Within DFT (r2SCAN), AcEuO₂Se (P3m1) is found to have an atomic volume of 21.0 Å3/atom.
Within r²SCAN+rVV10, CsAg2I3 (P-4m2) is found to have an atomic volume of 38.4 Å3/atom. When CsAg2I3 (Pnma) is measured, the volume is 39.52 Å³/atom (diffraction).
Within r²SCAN+U, CoBa₄O₅ (P4mm) is found to have an atomic volume of 18.8 Å3/atom.
Within DFT (r2SCAN), KLi2Bi (R-3m) is found to have an atomic volume of 29.5 Å3/atom.
Cu₃ReHf₄ (I4₁/amd) was studied in DFT-PBE, where its atomic volume equals 17.3 Å3/atom.
Within DFT (r2SCAN), CeFe8Al4 (I4/mmm) is found to have an atomic volume of 14.2 Å3/atom.
calcium imide (P4/nmm) was studied in DFT-PBE, where its atomic volume equals 14.3 Å3/atom.
Within DFT-PBE, MoVFeO₇ (P2/m) is found to have an atomic volume of 33.4 Å3/atom. Experiment gives MoVFeO7 (P-1) a volume of 14.30 Å³/atom (153 K, diffraction).
Within DFT (r2SCAN), MgTi2Rh4Pd5 (P4/mmm) is found to have an atomic volume of 14.5 Å3/atom.
Within r²SCAN+rVV10, SnCaO₂F₂ (P2₁/c) is found to have an atomic volume of 13.4 Å3/atom.
Within DFT (r2SCAN), CaSO4 (P-43m) is found to have an atomic volume of 13.2 Å3/atom. Experimentally, CaSO4 (Cmcm) has a volume of 12.63 Å³/atom (diffraction).
rubidium tellurate (I4̄) was studied in DFT (r2SCAN), where its atomic volume equals 25.6 Å3/atom.